First-principles data

Task: estimate the MACE-MPA-0 (machine-learned potential) result for Mg2Pb3S3Se2 in Imm2 (pressurized to 4 GPa).
Answer: V/N 23.2 Å^3/atom

Q: What does DFT (r2SCAN) give for BaAl2ZrO6 (barium aluminum zirconium oxide) in P2_1/c (pressurized to 10 GPa)?
A: The V/N is 12.7 Å^3/atom.

Q: What does DFT (r2SCAN) give for ScZr4TiSi4 (scandium zirconium titanium silicide) in P4/m?
A: The V/N is 18.2 Å^3/atom.

Q: What does DFT (r2SCAN) give for Bi4SnS4 (bismuth tin sulfide) in C2/m?
A: The V/N is 30.4 Å^3/atom.

Q: What does DFT-PBEsol give for SnSeS in P4/mbm?
A: The V/N is 23.3 Å^3/atom.

Q: What does DFT (r2SCAN) give for La2YIn3S6 (lanthanum yttrium indium sulfide) in C2/m (ε_biax = +0.75% in the (010) plane)?
A: The V/N is 28.2 Å^3/atom.

Task: estimate the DFT (r2SCAN) result for PuB12 in Fm-3m (+1% uniaxial strain along [001]).
Answer: V/N 8.1 Å^3/atom

Q: What does HSE06+D3(BJ) give for HfSnSe2Te2 in Cm?
A: The V/N is 27.3 Å^3/atom.

Task: estimate the rev-vdW-DF2 result for dry ice (CO2).
Answer: V/N 14.2 Å^3/atom
In the lab, it shows a volume of 14.82 Å³/atom (150 K, diffraction).

Task: estimate the DFT-PBEsol result for Ba5YC6 (barium yttrium carbide) in C2/m (-0.75% uniaxial deformation along [010]).
Answer: V/N 22.3 Å^3/atom

Q: What does DFT (r2SCAN) give for In3BP4 in Imm2?
A: The V/N is 22.9 Å^3/atom.

Q: What does PET-OMat-S (machine-learned potential) give for K2CdCl2Br2 in I4/mmm?
A: The V/N is 33.2 Å^3/atom.

Q: What does DFT-PBEsol give for the Mo-Zn compound MoZn5 in P-62m?
A: The V/N is 14.0 Å^3/atom.

Q: What does DFT-PBEsol give for Co2Pt4AuCu in P4mm (-3% biaxial strain in the (110) plane)?
A: The V/N is 13.5 Å^3/atom.

Task: estimate the DFT (r2SCAN) result for the Co-Cu-Al compound CoCu2Al4 in C2/m (ε_biax = +2% in the (001) plane).
Answer: V/N 13.4 Å^3/atom

Task: estimate the DFT-PBEsol result for Pb2Zn2S3Te in Amm2.
Answer: V/N 26.9 Å^3/atom